| Crystal | Space group | Case | Method | Remark | Result | lab value |
|---|---|---|---|---|---|---|
| Nb2AsP | Imm2 | -1% uniaxial strain along [100] | TPSS | doubtful | density of states within about 0.2 eV of the Fermi level 0.177 states/eV per atom | - |
| SrAl2Si2 | P-3m1 | at 3 GPa | PBE+D3 | - | density of states within about 0.2 eV of the Fermi level 0.122 states/eV per atom | - |
| TaNbN2 | Imm2 | - | r²SCAN+rVV10 | - | density of states within about 0.2 eV of the Fermi level 0.045 states/eV per atom | - |
| Mn2NCl | P3m1 | - | DFT (LDA) | - | density of states within about 0.2 eV of the Fermi level 0.706 states/eV per atom; mean Fermi velocity 1.820 10⁵ m/s; spin polarisation near the Fermi level 34.87 %; largest spin moment on one atom 3.462 μB | - |
| Li2PdAl | F-43m | - | DFT-r2SCAN | - | density of states within about 0.2 eV of the Fermi level 0.350 states/eV per atom; mean Fermi velocity 8.990 10⁵ m/s | - |
| WMoGeSi3 | Cm | +3% biaxial strain in the (001) plane | revPBE | - | density of states within about 0.2 eV of the Fermi level 0.164 states/eV per atom | - |
| TiVMoN3 | P3m1 | - | DFT (LDA) | - | density of states within about 0.2 eV of the Fermi level 0.533 states/eV per atom | - |
| copper | - | - | DFT-PBEsol | - | density of states within about 0.2 eV of the Fermi level 0.310 states/eV per atom; mean Fermi velocity 10.68 10⁵ m/s | - |
| In2PbP2 | Cmcm | +1.6% uniaxial strain along [100] | DFT-PBE | doubtful: the k-mesh, or the interpolation on it, may be too coarse | density of states within about 0.2 eV of the Fermi level 0.313 states/eV per atom | - |
| nickel | - | - | DFT-PBE | - | density of states within about 0.2 eV of the Fermi level 1.597 states/eV per atom; mean Fermi velocity 2.938 10⁵ m/s; spin polarisation near the Fermi level -78.93 %; largest spin moment on one atom 0.653 μB; Drude plasma energy (mean over directions) 7.234 eV; resistivity times mean free path, ρλ (mean over directions) 3.992 10⁻¹⁶ Ω m² | ordered moment 0.62 μB (for Ni, neutron scattering), plasma energy 4.9 eV; Ni (Fm-3m): product of resistivity and mean free path 18.3 10⁻¹⁶ Ω m² (film, 295 K, by Fuchs' model, Fuchs-Sondheimer fit of resistivity against thickness) |
| niobium diantimonide | C2/m | -3.6% biaxial strain in the (010) plane | DFT-PBEsol | - | density of states within about 0.2 eV of the Fermi level 0.204 states/eV per atom | - |
| Sn2BiNbO6 | P4/mmm | - | optB86b-vdW | - | density of states within about 0.2 eV of the Fermi level 0.237 states/eV per atom | - |
| BiPd | P63/mmc | - | r²SCAN+rVV10 | - | density of states within about 0.2 eV of the Fermi level 0.456 states/eV per atom; mean Fermi velocity 8.768 10⁵ m/s | - |
| Au3Ag3In2 | P-6m2 | - | DFT (LDA) | - | density of states within about 0.2 eV of the Fermi level 0.351 states/eV per atom | - |
| GeSb2S4 | R-3m | - | DFT (LDA) | - | density of states within about 0.2 eV of the Fermi level 0.404 states/eV per atom | - |
| molybdenum | P63/mmc | - | MS2 | - | density of states within about 0.2 eV of the Fermi level 1.220 states/eV per atom; mean Fermi velocity 5.206 10⁵ m/s | - |
| NiCu3 | R-3m | +1% biaxial strain in the (0001) plane | DFT (LDA) | - | density of states within about 0.2 eV of the Fermi level 0.541 states/eV per atom; mean Fermi velocity 5.250 10⁵ m/s; energy relative to the unstrained cell 2.711 meV/atom; mean in-plane stress, positive in tension 3.766 GPa | - |
| Fe2CoZn | P4/mmm | - | revTPSS | - | density of states within about 0.2 eV of the Fermi level 0.513 states/eV per atom; mean Fermi velocity 3.706 10⁵ m/s; spin polarisation near the Fermi level -62.32 %; largest spin moment on one atom 2.594 μB | - |
| ZrNiAl-type YPdAl | - | -2% biaxial strain in the (11-20) plane | DFT-PBE | - | density of states within about 0.2 eV of the Fermi level 0.709 states/eV per atom; energy relative to the unstrained cell 6.766 meV/atom; mean in-plane stress, positive in tension -2.738 GPa | - |
| MnNiAlSn | F-43m | - | DFT-r2SCAN | - | density of states within about 0.2 eV of the Fermi level 0.431 states/eV per atom; mean Fermi velocity 4.868 10⁵ m/s; spin polarisation near the Fermi level 11.58 %; largest spin moment on one atom 3.754 μB | - |
| TaNb2V2N5 | R3m | at 4 GPa | DFT-PBEsol | - | density of states within about 0.2 eV of the Fermi level 0.630 states/eV per atom | - |
| LuPdIn | P-62m | +2% biaxial strain in the (0001) plane, other dimensions held | r²SCAN+SOC | - | density of states within about 0.2 eV of the Fermi level 0.597 states/eV per atom | - |
| RuCo | P3m1 | -2% biaxial strain in the (0001) plane | DFT-r2SCAN | - | density of states within about 0.2 eV of the Fermi level 0.997 states/eV per atom; spin polarisation near the Fermi level -7.47 %; largest spin moment on one atom 1.903 μB | - |
| tungsten carbide | P63mc | -2% biaxial strain in the (0001) plane | DFT-PBEsol | - | density of states within about 0.2 eV of the Fermi level 0.387 states/eV per atom; energy relative to the unstrained cell 8.330 meV/atom; mean in-plane stress, positive in tension -5.332 GPa | - |
| LaPt5 | P6/mmm | -0.8% uniaxial strain along [1-100] | optB88-vdW | doubtful | density of states within about 0.2 eV of the Fermi level 0.750 states/eV per atom | - |
| Pb5Si2C3 | Cm | - | DFT (LDA) | doubtful | density of states within about 0.2 eV of the Fermi level 0.355 states/eV per atom | - |
| NbWTe4 | P-6m2 | - | revTPSS | - | density of states within about 0.2 eV of the Fermi level 0.540 states/eV per atom | - |
| Ru2RhPt | P3m1 | - | DFT-PBE | doubtful: the k-mesh, or the interpolation on it, may be too coarse | density of states within about 0.2 eV of the Fermi level 1.231 states/eV per atom | - |
| WPI | - | sheet | DFT-PBE | - | density of states within about 0.2 eV of the Fermi level 0.518 states/eV per atom | - |
| Mn2PtNi | Pmmm | - | DFT-r2SCAN | - | density of states within about 0.2 eV of the Fermi level 0.281 states/eV per atom; mean Fermi velocity 7.308 10⁵ m/s; spin polarisation near the Fermi level -2.99 %; largest spin moment on one atom 3.902 μB | - |
| Li2NbSe2 | P-4m2 | +0.8% biaxial strain in the (001) plane | DFT-r2SCAN | - | density of states within about 0.2 eV of the Fermi level 0.702 states/eV per atom; energy relative to the unstrained cell 0.294 meV/atom; mean in-plane stress, positive in tension 0.446 GPa | - |
| Ga4N3As | P3m1 | - | PW91 | - | density of states within about 0.2 eV of the Fermi level 0.129 states/eV per atom | - |